Crystal  Space group  System  Theory  Volume [Å3/atom]  lab value
wurtzite indium antimonide  -  -  LDA  33.7  InSb (F-43m): volume 34.12 Å³/atom (diffraction)
ZrSi7C8  P3m1  -  MACE-MPA-0 (machine-learned potential)  11.2  -
MgZn2O3  Cm  +3.6% biaxial strain in the (100) plane  rigid-ion Morse (force field)  12.1  -
In3AsSb2  Imm2  -  PBE  34.5  -
CdPbS2  Pmmn  -  LDA  22.3  -
trigonal WSi3C4  P3m1  -  GFN1-xTB (tight binding)  11.9  -
monoclinic tungsten vanadium selenide (WVSe4)  P21/c  spin polarization neglected  PBE  19.8  -
chloromagnesite (magnesium chloride)  -  -  MACE-MPA-0+D3(BJ) (machine-learned potential)  21.9  volume 21.88 Å³/atom (diffraction)